Computed values

1. Mn2SiSe4 (I-42m): PET-OMat-S (machine-learned potential) (remark: doubtful: it relaxed to a cell whose proportions differ from the given one's by over 8%) G_VRH 12.68 GPa, VRH Young's modulus 33.66 GPa, VRH Poisson's ratio 0.327, polycrystalline P-wave velocity 3.504 km/s, transverse sound velocity vt of the polycrystalline aggregate 1.776 km/s, Debye temperature from elastic constants 198.1 K
2. C8H10BrNO (P-1): r2SCAN+D3(BJ)-ATM formation energy per atom -0.3 eV atom⁻¹
3. Mo3VS8 (P-6m2), +1.5% (0001) biaxial strain: rSCAN near-Fermi-level density of states (DOS, window half-width ≈ 0.4 eV) 0.100 states/eV per atom, DOS spin polarization near EF -11.96 %, highest spin moment of any atom 1.046 μ_B
4. CaSbAsO6 (P-31m), cell parameters taken from SrSbAsO6: mBJ computed electronic band gap 4.5 eV
5. MnCo (Pnma): DFT-PBEsol near-Fermi-level density of states (DOS, window half-width ≈ 0.2 eV) 1.089 states/eV per atom, G_VRH 178.5 GPa, VRH Young's modulus 449.4 GPa, VRH Poisson's ratio 0.259, polycrystalline P-wave velocity 7.620 km/s, transverse sound velocity vt of the polycrystalline aggregate 4.347 km/s
6. SrMgZnF6 (P312), +1% (0001) biaxial strain: DFT-HSE06 lattice parameter a 5.359 Å, lattice constant c 5.146 Å, D_calc 3.779 g/cm³, nearest-neighbor distance averaged over all atoms 2.054 Å, shortest Mg–neighbor distance in the first coordination shell 1.997 Å, longest Mg–X distance (X = first-shell neighbor) 1.997 Å
7. Zr8Cr (I4/mmm): DFT-r2SCAN computed electronic band gap 0.0 eV
8. Ag3BiSe4 (Pc): SOGGA (remark: doubtful: it includes the strain energy of another functional's geometry) formation energy per atom 0.0 eV atom⁻¹
9. Ti2FeIr2PdZnGa (I212121): DFT-r2SCAN near-Fermi-level density of states (DOS, window half-width ≈ 0.4 eV) 0.374 states/eV per atom, DOS spin polarization near EF -3.38 %, highest spin moment of any atom 1.337 μ_B
10. CaRuPb2O6 (R-3), +1.5% [1-100] uniaxial strain: DFT-HSE06 computed electronic band gap 0.0 eV
11. Sr3Sc2Cu2O5Se2 (I4/mmm): SevenNet-l3i5 (machine-learned potential) formation energy per atom -2.4 eV atom⁻¹
12. magnesium oxide (R3m): rMGGAC computed electronic band gap 4.5 eV; vs expt.: MgO (Fm-3m): band gap 7.8 eV
13. Sc3Ni2Cu (P-3m1), -2.4% biaxial strain in the (0001) plane: DFT-r2SCAN atomic volume 16 Å³ per atom
14. Co2Rh3Pt2 (C2/m): DFT-r2SCAN formation energy per atom -0.1 eV atom⁻¹
15. TiNi6Zn (P-6m2): OFR2 (remark: doubtful: it includes the strain energy of another functional's geometry) formation energy per atom -0.3 eV atom⁻¹
16. Mg2Co2Ge (P4/mbm): DFT-r2SCAN (remark: doubtful) atomic volume 15 Å³ per atom
17. CaIrIn2 (Cmcm), cell parameters taken from SrIrIn2: DFT (LDA) near-Fermi-level density of states (DOS, window half-width ≈ 0.2 eV) 0.561 states/eV per atom
18. Co5PtPdNi3 (Amm2): DFT-r2SCAN formation energy per atom 0.0 eV atom⁻¹
19. Ca3NdPd4 (P4/mmm): DFT-PBEsol near-Fermi-level density of states (DOS, window half-width ≈ 0.2 eV) 1.048 states/eV per atom, DOS spin polarization near EF 68.54 %, highest spin moment of any atom 3.061 μ_B
20. K2HgCl4 (C2/m): DFT (LDA) (remark: doubtful: it includes the strain energy of another functional's geometry) formation energy per atom -1.6 eV atom⁻¹
21. Sb2Te3 (R-3m), on the lattice of Pt2Te3: r2SCAN-L (remark: doubtful) near-Fermi-level density of states (DOS, window half-width ≈ 0.2 eV) 0.380 states/eV per atom
22. Mo4AgGeC2 (P-6m2): MACE-MPA-0 (machine-learned potential) (remark: without LO-TO splitting) maximum zone-center phonon frequency (no LO-TO splitting) 369 cm-1
23. Ba3ZnAs2O (P4/mmm), at 2 GPa: DFT-r2SCAN onset of the high-absorption region (α ≥ 10/μm) 1.908 eV, R(589 nm) 24.02 %, refractive index n (λ = 589 nm) 2.795, imaginary part of the refractive index at 589 nm 0.560, refractive index n (λ = 193 nm) 1.629, imaginary part of the refractive index at 193 nm 1.632
24. In3AlAs4 (Cm), ordering with P1 symmetry, 46% of pairs unlike: DFT-r2SCAN formation energy per atom -0.4 eV atom⁻¹
25. LaIrSbO6 (P312), -4.5% biaxial strain in the (0001) plane, other dimensions held: DFT-PBEsol R(589 nm) 16.59 %, refractive index n (λ = 589 nm) 2.374, imaginary part of the refractive index at 589 nm 0.032, refractive index n (λ = 193 nm) 2.384, imaginary part of the refractive index at 193 nm 1.455
26. L12 TiPd3: SCAN atomic volume 15 Å³ per atom; vs expt.: volume 13.94 Å³/atom (diffraction)
27. indium monoselenide, sheet, +0.8% uniaxial strain along the shortest lattice vector: PBEsol+D3(BJ) average electron effective mass 0.18 m₀
28. GaAlPAs (Pmm2): SCAN computed electronic band gap 1.6 eV
29. Sc2Pt2Al (Immm): PET-OMat-S (machine-learned potential) formation energy per atom -1.1 eV atom⁻¹
30. C7H4Cl2O (P21): HSE06+D3 average electron effective mass 3.52 m₀
31. NbCo2Pt (Fm-3m): DFT-PBEsol formation energy per atom -0.2 eV atom⁻¹
32. Hf4CuAg3Ge8 (I-42m): DFT-r2SCAN atomic volume 17 Å³ per atom